Calculated properties

At the MACE-MPA-0+D3(BJ) (machine-learned potential) level, monoclinic Cd2Hg2Se3S in C2 shows a bulk modulus of 46 GPa.

Measurements on unstrained YSi2 (alpha-ThSi2 type, I41/amd) find a = 4.04, c = 13.42 Å. Measurements on unstrained YSi2 (tetragonal, I41/amd) find a density of 4.39 g/cm³ (theoretical density). According to r²SCAN, ThSi2-type YSi2 in I41/amd (+3% uniaxial strain along [100]) has a lattice constant c of 14.17 Å, a density of 4.164 g/cm³, a mean distance to the nearest neighbour of 2.585 Å, a shortest distance from Si to its first shell of neighbours of 2.340 Å, a longest distance from Si to its first shell of neighbours of 2.362 Å and a mean transverse strain of -1.193 %.

Measurements on LuH2 (Fm-3m) find a formation enthalpy of -208 kJ/mol, or -0.719 eV/atom. At the rMS-RPBEl level, cubic lutetium dihydride shows an energy of formation of -0.6 eV/atom.

According to GGA-PBEsol, ScKS2 in R-3m has an energy of formation of -1.8 eV/atom.

According to rVV10, trigonal ordered TiS1.5Se0.5 in P-3m1 (constrained to the Hf2S3Se lattice) (remark: without LO-TO splitting) has a top optical phonon of 303 cm-1.

At the HSE06 level, CuSbTe in C2/c (on the lattice of AuSbTe) shows a computed band gap of 0.5 eV.

At the r²SCAN level, tetragonal VCr2 in I4/mmm shows an elastic constant C13 of 146.7 GPa, an elastic constant C33 of 459.2 GPa, an elastic constant C44 of 78.35 GPa, a Poisson's ratio (Hill average) of 0.318, a longitudinal speed of sound in a polycrystal of 7.386 km/s and a transverse speed of sound in a polycrystal of 3.817 km/s.

In experiments on Cd0.75Hg0.25Te (alloy, F-43m), the optical gap is 1.15 eV (film, electrodeposited as x = 0.72, annealed at 300 C with Hg loss, optical absorption). At the AM05 level, rhombohedral ordered Cd0.75Hg0.25Te in R3m (uniaxially strained by +0.75% along [1-100]) (remark: doubtful: the gap is so narrow that the bands may be crossed or inverted) shows a computed smallest direct gap of 0.088 eV.

At the HSE12s level, orthorhombic LuCo2B2 in Fddd shows a density of states within about 0.2 eV of the Fermi level of 0.283 states/eV per atom.

According to HSEsol, hexagonal SrPd2In in P6_3/mmc (uniaxially strained by +0.5% along [11-20]) has a volume of 23 Å³/atom.

According to LDA, B12SiC in R3m (remark: doubtful: it includes the strain energy of another functional's geometry) has an energy of formation of 0.0 eV/atom.

According to GGA-PBEsol, monoclinic In3Ga2P2As3 in C2 has an energy of formation of -0.3 eV/atom.

According to r²SCAN, WZ indium phosphide ((11-20) biaxial strain, ε = -2.4%) has an energy relative to the unstrained cell of 12.13 meV/atom and a mean in-plane stress, positive in tension of -3.138 GPa.

According to r²SCAN, MgY3O in Pm-3m has an electron-phonon coupling constant λ of 0.230 and an electrons' mean free path at 300 K of 8.900 nm.

According to PBEsol+D3(BJ), Ba2CaSnSe2S2 in P2/m (remark: doubtful: it includes the strain energy of another functional's geometry) has an energy of mixing from Ba2CaSnSe4 and Ba2CaSnS4 in the P2/m structure of 16.22 meV/atom.

Measurements on unstrained Co0.25Pt0.75 (Pm-3m) find a saturation moment per atom of 0.61 μB. At the HSE12s level, monoclinic CoPt3 in C2/m ((001) biaxial strain, ε = +1.2%) shows a net moment of 0.9 μB/atom.

At the PET-OMat-S (machine-learned potential) level, hexagonal V4Au3 in P6/mmm shows a shear modulus (Hill average) of 64.40 GPa, a Young's modulus (Hill average) of 168.5 GPa, an elastic constant C11 of 233.5 GPa, an elastic constant C12 of 124.7 GPa, an elastic constant C13 of 87.40 GPa and an elastic constant C33 of 251.0 GPa.

According to rSCAN, tetragonal RhPt in P4/mmm has an energy of formation of 0.0 eV/atom.

At the GGA-PBEsol level, hexagonal HfSe in P6_3/mmc (remark: doubtful) shows a density of states within about 0.2 eV of the Fermi level of 0.325 states/eV per atom and a mean Fermi velocity of 4.346 10⁵ m/s.

According to GGA-PBEsol, tetragonal AgAuCuPSe4 in I-4 (remark: doubtful: the cell and its end members may not have kept one structure) has an energy of mixing from Ag2CuPSe4 and Au2CuPSe4 in the I-4 structure of -0.723 meV/atom.

According to LMBJ, tetragonal Rb2K2Na4SeS3 in I4mm has a mean electron mass of 0.42 m_e.

According to r²SCAN, hexagonal BaZnOPo in P6_3mc has a density of 6.530 g/cm³, a mean distance to the nearest neighbour of 2.293 Å, a lattice constant a of 4.387 Å, a lattice constant c of 13.05 Å and a mean distance from the Zn site to its first shell of neighbours of 1.891 Å.

According to PBEsol+DMFT, monoclinic VP2 (vanadium diphosphide) in C2/m has a largest lasting moment of a d shell in the paramagnet of 0.059 μB, a largest instantaneous moment of a d shell of 1.789 μB and a mass enhancement of the quasiparticles of 1.154.

At the r2SCAN+D3(BJ)-ATM level, tetragonal KNaZrCl6 in I-4 shows a highest zone-centre vibration of the computed cell of 332.2 cm⁻¹.